CsCl3 in #62 by r²SCAN+rVV10 -> theoretical lowest direct bandgap 2.87 eV
Ag2GeS3 in #36 by HSE06 -> theoretical lowest direct bandgap 1.86 eV, calculated density 4.69 g cm⁻³, E_compound − E_competing phases -9 meV atom⁻¹ [observed: smallest direct gap = 2.13 eV (powder, UV-vis diffuse reflectance), density = 4.82 g/cm³ (orthorhombic, experimental)]
double perovskite LiBa2OsO6 by r2SCAN -> avg. imaginary dielectric constant from band-to-band transitions (800–2500 nm) 0.2, volume-normalized absorption cross-section of a small spherical particle in water, averaged over λ = 700–1350 nm 0.2 μm² per μm³, volume-normalized absorption cross-section of a small spherical particle in water, averaged over λ = 400–700 nm 8.0 μm² per μm³
CsAu in #221 by QSGW -> lowest direct quasiparticle bandgap at the QSGW level 3.35 eV
CsY3Zn4Te2 in #187 by r2SCAN -> formation energy per atom -0.91 eV atom⁻¹
Y(NH2)3 in #14 by r²SCAN+D3 -> cell volume per atom 10.7 Å³/atom
Ti2Al in #139 by r²SCANh -> theoretical band gap 0.00 eV
BaO in #129 by a calculation of effective masses (r²SCAN on HSE06's structure, without spin-orbit coupling) -> average effective mass of holes 1.90 m_0, electron DOS mass 0.467 m_0, electron effective mass in the lightest direction 0.472 m_0, electron effective mass in the heaviest direction 0.489 m_0, splitting between the lowest and next conduction bands at the conduction band minimum 0.50 eV, hole density-of-states effective mass 5.506 m_0 [observed: BaO (phase not stated): electron mass = 0.86 m_e (500 to 700 K, polaron, Hall mobility)]
RbScMo2O8 in #164 by r2SCAN -> calculated density 3.38 g cm⁻³, cohesive energy E_c 5.81 eV atom⁻¹
SrMg3Si in #129 by r2SCAN -> bulk resistivity at room temperature 22.8 μΩ cm
K3BC2N2 in #44 by r²SCAN+rVV10 -> theoretical band gap 1.53 eV
ordered Rb1.25Na1.75LuF6 in #3 by r2SCAN -> net magnetization 0.00 μ_B/atom